Compound & Symmetry & System & Theory & Result & expt. \\
\hline
Cu2ZnPbS4 & I-42m & - & DFT-PBEsol & DOS near EF (about ±0.2 eV) 0.286 states/eV per atom; Voigt–Reuss–Hill shear modulus 24.58 GPa; Young's modulus (Voigt–Reuss–Hill average) 66.30 GPa; elastic stiffness constant C11 93.28 GPa; elastic stiffness constant C12 61.82 GPa; elastic stiffness constant C13 63.61 GPa & - \\
AuSn2In & I-4m2 & on the lattice of AuAg2In & PET-OMat-S (machine-learned potential) & minimum optical phonon frequency ω_min at the Γ point (imaginary modes negative) 86.82 1/cm & - \\
Be1 Cd1 P4 Sn2 & I-4 & - & DFT-HSE06 & computed E_gap 1.6 eV & - \\
silicon & Ia-3 & biaxial ε∥ = -1.6%, (001) plane & DFT-r2SCAN & density 2.610 g/cm3; avg. NN distance rNN 2.309 Å; d_min(Si–first shell) 2.309 Å; largest Si–ligand distance in the first coordination shell 2.381 Å; strain perpendicular to the (001) plane 0.658 % & Si (Si-III (gamma), cubic, Ia-3): density = 2.559 g/cm³ (metastable, after pressure release) \\
chalcopyrite CuInS2 & I-42d & +3% biaxial strain in the (001) plane & DFT-r2SCAN & unit-cell edge length a 5.687 Å; unit-cell parameter c 10.68 Å; density 4.661 g/cm3; avg. NN distance rNN 2.373 Å; d_min(In–first shell) 2.504 Å; largest In–ligand distance in the first coordination shell 2.504 Å & unstrained CuInS2 (I-42d): a = 5.523, c = 11.125 Å (single crystal, powder X-ray diffraction); unstrained CuInS2 (chalcopyrite, I-42d): density = 4.74 g/cm³ (298 K) \\
barium thioaluminate & Ama2 & - & TASK & directionally averaged hole effective mass (harmonic mean) 1.264 mₑ & - \\
Au2 Ba1 Ca1 Sb2 & P-3m1 & - & DFT (LDA) & computed E_gap 0.0 eV & - \\
Br1 Cl1 Cu1 Li4 N1 & Imm2 & biaxial ε∥ = -1%, (010) plane & PET-OMat-S+D3(BJ) (machine-learned potential) & E_strained − E_unstrained 1.096 meV per atom; mean in-plane normal stress in the tension-positive convention -1.202 GPa & - \\
TiMnRhGe & F-43m & +0.8% biaxial strain in the (001) plane & DFT (LDA) & atomic volume 13 A^3/atom & - \\
C3 Ti2 V1 & Immm & - & rMS-RPBEl & atomic volume 10 A^3/atom & - \\
Mo1 Ni3 & Pm-3n & - & DFT-PBEsol & Voigt–Reuss–Hill shear modulus 43.04 GPa; Young's modulus (Voigt–Reuss–Hill average) 122.2 GPa; E − E(I4/mmm) 38.69 meV per atom; Poisson's ratio (Voigt–Reuss–Hill average) 0.419 & - \\
Ba2 H2 S1 & P-3m1 & under an applied pressure of 4.5 GPa & DFT-PBEsol & low-frequency dielectric constant 10 & - \\
Cd5S4Te & P3m1 & - & Stillinger-Weber (force field) & incompressibility 58 GPa & - \\
K1 Rh1 S2 & P-3m1 & - & DFT-HSE06 & minimum optical phonon frequency ω_min at the Γ point (imaginary modes negative) 103.0 1/cm & - \\
Al1 Ga1 In4 P2 Sb4 & P1 & - & DFT-HSE06 & atomic volume 30 A^3/atom & - \\
S1 Se3 Sn1 Zr1 & P3m1 & under an applied pressure of 1.5 GPa & DFT-HSE06 & computed E_gap 1.1 eV & - \\